compound; space group; case; functional; remark; result; experimental value
chalcopyrite CuFeS2; -; -; r2SCANh; -; Debye temperature 326 K; Debye temperature = 319 K (tetragonal chalcopyrite, ceramic, 300 K, from elastic constants, derived from ultrasonic sound velocities)
Hg3AsS4Cl; P63mc, no. 186; -; DFT (PBEsol); -; average volume per atom 23.9 Å³ per atom; -
Mn2ZnAs2; P-3m1, no. 164; -; HSE06 hybrid DFT; -; average volume per atom 20.4 Å³ per atom; volume = 19.13 Å³/atom (diffraction)
NbRh3; Pm-3m, no. 221; -; HSE06 hybrid DFT; -; K_0 288 GPa; -
Cs2Hg6S7; P42nm, no. 102; on the r2SCAN+rVV10 structure; DD-r2SCANH with spin-orbit coupling; -; calculated direct band gap 1.79 eV; band gap = 1.63 eV (tetragonal)
magnesite (MgCO3); -; -; SCAN; -; K_0 123 GPa; bulk modulus = 108 GPa (calcite-type rhombohedral, 300 K, powder XRD in diamond-anvil cell)
LuNi2B2C; I4/mmm, no. 139; -; HSE06 hybrid DFT; -; total magnetic moment per atom 0.06 Bohr magnetons per atom; -
spinel CdCr2Se4; -; -; revPBE+D3; "D3 may have made this false; of the electrons alone, at long wavelengths"; "refractive index 3.50; double refraction 0.000"; refractive index = 3.02 (spinel, 298 K)